DFT results

Within PBE0@PBE, CdS (P6₃mc, #186) (keeping the CdSe lattice) is found to have a theoretical direct gap E_g,dir of 2.496 eV. Experiment gives unstrained CdS (greenockite, P63mc) a band gap of 2.4 eV.

BiTe₃ (R3m, #160) was studied in PET-OMAD-S (machine-learned potential), where its enthalpy of formation equals 0.0 eV/atom.

Within rev-vdW-DF2, W2SeTe3 (P3m1) (P3m1 order with 7% unlike pairs) is found to have a theoretical band gap of 0.7 eV.

Within DFT (LDA), Ni₄SiGe₃ (Pm, #6) (biaxially strained by +2% in the (001) plane) is found to have a density of states within about 0.2 eV of the Fermi energy of 0.303 states/eV per atom.

GeSb₂Se₂Te₂ (Imm2, #44) (at 0.5 gigapascals) was studied in PET-MAD-S 1.6 (machine-learned potential), where its mean atomic volume equals 30 Å³ per atom.

Within DFT-PBE, NiPtTe₂ (P3̄m1, #164) is found to have a lowest zone-center optical phonon frequency (negative if imaginary) of 44.81 cm^-1.

Within rev-vdW-DF2, MoSeTe (P6₃mc, #186) (at 4 gigapascals) is found to have a mean atomic volume of 21 Å³ per atom.

MgSnO₂ (P4mm, #99) (at 2 gigapascals) was studied in LDA (VWN), where its theoretical band gap equals 1.1 eV.

Cd₂PbTe₃ (P3m1, #156) was studied in DFT-PBEsol, where its hole eff. mass (directional harmonic avg.) equals 0.507 mₑ.

Within DFT (r2SCAN), TiHf₃C₄ (Pmmm, #47) (biaxially strained by +2% in the (001) plane) is found to have a density of states within about 0.2 eV of the Fermi energy of 0.125 states/eV per atom, a strain energy per atom of 16.25 meV/atom and a mean in-plane stress σ_∥ (positive = tensile) of 10.68 GPa.

Within DFT-PBEsol, TlCu₂S₂ (I4/mmm, #139) is found to have a mean atomic volume of 18 Å³ per atom. Measurements on it find a volume of 19.09 Å³/atom (diffraction).

Sr2HfZrO6 (Amm2) was studied in DFT-PBE, where its mean atomic volume equals 14 Å³ per atom.

alpha-MoSi₂ (I4/mmm, #139) was studied in PET-OMAD-S (machine-learned potential), where its mean atomic volume equals 13 Å³ per atom. In experiments on it, the volume is 13.42 Å³/atom (diffraction).

Cu₃S₂Se (P6̄m2, #187) was studied in DFT-PBE, where its enthalpy of formation equals -0.1 eV/atom.

GaMn₂CrN (P4₂/mmc, #131) was studied in DFT (LDA), where its mean atomic volume equals 10 Å³ per atom.

NbLiNaSe₂ (P3m1, #156) was studied in LDA (VWN), where its density of states within about 0.2 eV of the Fermi energy equals 0.404 states/eV per atom.

Within DFT-PBE, DyCoGa (Pnma) is found to have a mean atomic volume of 18 Å³ per atom.

AuK₂As (Cmcm, #63) (biaxially strained by -1% in the (001) plane) was studied in DFT-PBEsol, where its lowest zone-center optical phonon frequency (negative if imaginary) equals 44.58 cm^-1.

Within DFT-PBE, InGa3AlN5 (Cm) (+2% uniaxial strain along [100]) is found to have a strain energy per atom of 4.369 meV/atom and a longitudinal stress in uniaxial tension (+) or compression (−) of 5.808 GPa.

GaIn₄P₂As₃ (R3m, #160) was studied in GFN1-xTB (tight binding), where its mean atomic volume equals 26 Å³ per atom.

Within GW (G0W0@PBEsol), Tl₃SbS₃ (R3m, #160) (under +2.25% shear between [0001] and [11̄00]) is found to have a theoretical direct gap E_g,dir of 1.698 eV.

SnSiO₄ (P2₁/c, #14) was studied in PET-OMAD-S (machine-learned potential), where its mean atomic volume equals 10 Å³ per atom.

FeZr₆Te₂ (P6̄2m, #189) ((0001)-plane biaxial strain: +3%, cell clamped out of plane) was studied in PET-OMat-S (machine-learned potential), where its strain energy per atom equals 27.28 meV/atom and its mean in-plane stress σ_∥ (positive = tensile) equals 6.485 GPa.

Within DFT (r2SCAN), Al₂PAs (P3m1, #156) is found to have a mean atomic volume of 22 Å³ per atom.